DFT results

formula & space group & case & functional & remark & result & experiment \\
\hline
monoclinic Ga₂S₃ & - & - & HSE06 hybrid DFT & - & computed E_gap 3.0 eV & band gap = 3.2 eV \\
RuPt₂AgAu₄ intermetallic & R3̄m, rhombohedral & - & DFT (PBEsol) & - & near-Fermi-level density of states (DOS, window half-width ≈ 0.2 eV) 0.711 states/eV per atom; spin polarization P close to the Fermi level -28.65 %; largest on-site spin moment 1.387 μB & - \\
IrPt₅ intermetallic & C2/m, monoclinic & under 8 GPa & r2SCAN meta-GGA & - & maximum distance from Pt to its first-shell neighbors 2.798 Å; (V − V0)/V0 -2.572 % & - \\
PSe₂Ti₂ & R3̄m, rhombohedral & - & r2SCAN+D3(BJ) & - & near-Fermi-level density of states (DOS, window half-width ≈ 0.2 eV) 0.397 states/eV per atom & - \\
CoNi₄PdPt₂Si₄ & Amm2, orthorhombic & - & HSE06 hybrid DFT & - & near-Fermi-level density of states (DOS, window half-width ≈ 0.4 eV) 0.199 states/eV per atom & - \\
α-Ti & P63/mmc & +4.5% shear strain between [0001] and [11-20] & SG4 & - & computed E_gap 0.0 eV & unstrained Ti (P63/mmc): band gap = 0 eV (a metal, no gap) \\
NiAs-type ScTe & - & applied [11̄00]–[112̄0] shear of +2.25% & MS0 & - & near-Fermi-level density of states (DOS, window half-width ≈ 0.2 eV) 0.722 states/eV per atom; elastic strain energy 1.186 meV/atom; shear stress τ 0.643 GPa & - \\
RhCu₃Al₆ intermetallic & P3m1, trigonal & - & AM05 & - & formation energy per atom -0.4 eV atom⁻¹ & - \\
RuAlCo intermetallic & Pmm2, orthorhombic & - & PET-OMat-S (machine-learned potential) & not the ground state & formation energy per atom -0.3 eV atom⁻¹ & - \\
FeRh₄ZnCd₂ intermetallic & P4/mmm, tetragonal & - & HSE06 hybrid DFT & not the ground state & near-Fermi-level density of states (DOS, window half-width ≈ 0.2 eV) 0.344 states/eV per atom; spin polarization P close to the Fermi level -44.05 %; largest on-site spin moment 3.742 μB & - \\
ordered Hf₀.₇₅Zr₀.₂₅S₂ & R3̄m, rhombohedral & [11̄00] axis strained uniaxially by +3.6% & rev-vdW-DF2 & - & hole effective mass (harmonic mean over directions) 0.843 m_e; elastic strain energy 11.21 meV/atom; uniaxial stress (+ tensile, − compressive) 4.457 GPa & - \\
Ge₃SrTe₄ & Pm, monoclinic & fixed BaGe₃Te₄ cell & SCAN0 & - & computed direct band gap 1.736 eV; median photon energy hν for optical transitions 4.108 eV & - \\
CuNiO₂ (copper nickel oxide) & C2/m, monoclinic & 120° magnetic spiral & HSE06 hybrid DFT & doubtful & energy measured from the state obtained with initially parallel spins 43.06 meV per Ni atom & - \\
ZrSb & P213 & - & HSE06 hybrid DFT & - & bulk modulus B0 116 GPa & - \\
ordered In₀.₃₇₅Ga₀.₆₂₅As₀.₈₇₅Sb₀.₁₂₅ & Pm, monoclinic & - & PET-OMat-S (machine-learned potential) & - & Debye temperature derived from elastic moduli 256.0 K & - \\
MgCd4S3Te2 & R3m & +1.5% uniaxial strain along [0001] & DFT (PBEsol) & - & elastic strain energy 1.092 meV/atom; uniaxial stress (+ tensile, − compressive) 0.918 GPa & - \\
CSe2 & P42/mnm & - & rVV10 & doubtful & me* 0.82 m_e & - \\
Hg5S3Se2 & Cm & +1.6% uniaxial strain along [010] & r2SCAN meta-GGA & - & cell parameter a 14.16 Å; length of lattice vector b 4.340 Å; c-axis lattice parameter 10.42 Å; theoretical density 7.559 g/cm³; mean nearest-neighbour distance 2.591 Å; shortest Hg–X distance (X in the first shell) 2.565 Å & - \\
Mg₃S₂Se₄Zn₃ & P3m1, trigonal & - & WC & - & me* 0.16 m_e & - \\
Pt₃PdNi₄ intermetallic & Pmm2, orthorhombic & - & MACE-MPA-0 (machine-learned potential) & - & bulk modulus B0 211 GPa & - \\
C₁₆H₄Cl₄N₄ & P1̄, triclinic & - & r2SCAN+D3(BJ) & doubtful & me* 4.15 m_e & - \\
AgZnNbO₄ (silver zinc niobium oxide) & I4̄, tetragonal & under biaxial strain of +1.5% in the (001) plane & DFT (PBEsol) & - & volume 16 A^3/atom & - \\
Cs2AuBi & Cmcm & - & MS2 & - & me* 0.24 m_e & - \\
Hf₂S₃ (hafnium sulfide) & C2/m, monoclinic & - & r2SCAN meta-GGA & - & near-Fermi-level density of states (DOS, window half-width ≈ 0.2 eV) 0.400 states/eV per atom; G_VRH 54.89 GPa; Young's modulus (Voigt–Reuss–Hill average) 137.1 GPa; polycrystalline Poisson's ratio ν (Hill average) 0.249; longitudinal wave velocity of the polycrystalline aggregate 4.644 km s⁻¹; transverse wave speed cT in a polycrystalline solid 2.686 km s⁻¹ & - \\